wolframite-type magnesium molybdate was studied in PBE+D3, where its mean atomic volume equals 11 Å³/atom. When MgMoO4 (C2/m) is measured, the volume is 13.23 Å³/atom (293 K, diffraction).
Cs3Nb2AsSe11 [Cc, no. 9] was studied in optB86b-vdW, where its computed energy gap equals 1.1 eV.
Within r2SCANh, LaCuOS [P4/nmm] is found to have a mean atomic volume of 17 Å³/atom. In the lab, it shows a volume of 17.00 Å³/atom (diffraction).
Within vdW-DF3-opt2, YAuGe [P63mc, no. 186] is found to have a mean atomic volume of 21 Å³/atom. In the lab, it shows a volume of 20.52 Å³/atom (diffraction).
Heusler Ru2TiSn [Fm-3m, no. 225] was studied in RPBE, where its a equals 6.333 Å.
Rb2CuCl4 [Cmce] was studied in PBE+D3, where its formation enthalpy equals -1.5 eV/atom.
perovskite rubidium manganese fluoride [Pm-3m, no. 221] was studied in B3LYP, where its mean atomic volume equals 16 Å³/atom.
Within GGA-PBEsol, TlTiO(PO4) [Pna21] is found to have a formation enthalpy of -2.4 eV/atom.
germanium-I was studied in revTPSS, where its mean atomic volume equals 23 Å³/atom. Experimentally, it has a volume of 22.64 Å³/atom (298 K, diffraction).
cubic thallium manganese chloride was studied in r2SCAN+D3 (remark: D3 may have made this false; in its own antiferromagnetic order), where its magnetization M equals 0.0 Bohr magnetons per atom.
Within r2SCAN+D4, NaClO3 (sodium chlorate) [P213, no. 198] is found to have a mean atomic volume of 14 Å³/atom. Measurements on it find a volume of 14.24 Å³/atom (diffraction).
Within optB88-vdW, TiNiSb [F-43m, no. 216] is found to have a magnetization M of 0.0 Bohr magnetons per atom.
Within r2SCAN+rVV10, Ga4SnSe7 [Pc, no. 7] is found to have an a of 7.592 Å, a unit-cell parameter b of 6.676 Å, a c of 13.044 Å and an angle between the a and c axes of 106.78 degrees. Measurements on it find a = 7.577, b = 6.666, c = 13.023 Å (293 K, X-ray diffraction, on the paper's own axes).
B2 TiCo [Pm-3m] was studied in r2SCAN+D3, where its spin moment at the Ti site equals 0.24 Bohr magnetons and its spin moment at the Co site equals 1.37 Bohr magnetons.
Within r2SCAN+rVV10, cubic cadmium indium sulfide is found to have a computed energy gap of 1.8 eV. Experimentally, CdIn2S4 (Fd-3m) has a band gap of 2.28 eV (300 K, indirect, absorption).
GdPt [Pnma, no. 62] was studied in r2SCAN0, where its spin moment at the Gd site equals 7.11 Bohr magnetons.
Within PBE0, YCd4O(BO3)3 [Cm, no. 8] (with r2SCAN cell and atomic positions) is found to have a computed energy gap of 4.5 eV.
Within vdW-DF3-opt2, alpha-SnO [P4/nmm] is found to have a mean atomic volume of 18 Å³/atom. When it is measured, the volume is 17.46 Å³/atom (diffraction).
beta-gallium(III) selenide was studied in DFT-LDA, where its computed minimum vertical gap between the valence and conduction bands equals 1.06 eV. Measurements on it find a band gap of 2.28 eV (optical absorption edge).
Within HSE06 hybrid DFT, HgIn2Te4 [I-42m] is found to have an a of 6.253 Å and a c of 12.837 Å. Experiment gives it a = 6.186, c = 12.37 Å (defect stannite).
HgCl [I4/mmm] was studied in HSE06 hybrid DFT, where its computed minimum vertical gap between the valence and conduction bands equals 4.34 eV.
Mn2ZnAs2 [P-3m1, no. 164] was studied in HSEsol, where its computed energy gap equals 1.1 eV.
Within HSE06 hybrid DFT, fluorite cadmium fluoride (with r2SCAN cell and atomic positions) (remark: on the structure from r²SCAN) is found to have a high-frequency dielectric constant of 2.51. Measurements on it find an electronic permittivity of 2.4.
Within rev-vdW-DF2, NiPS3 (nickel phosphorus trisulfide) [C2/m, no. 12] (remark: in its own antiferromagnetic order) is found to have a magnetization M of 0.0 Bohr magnetons per atom.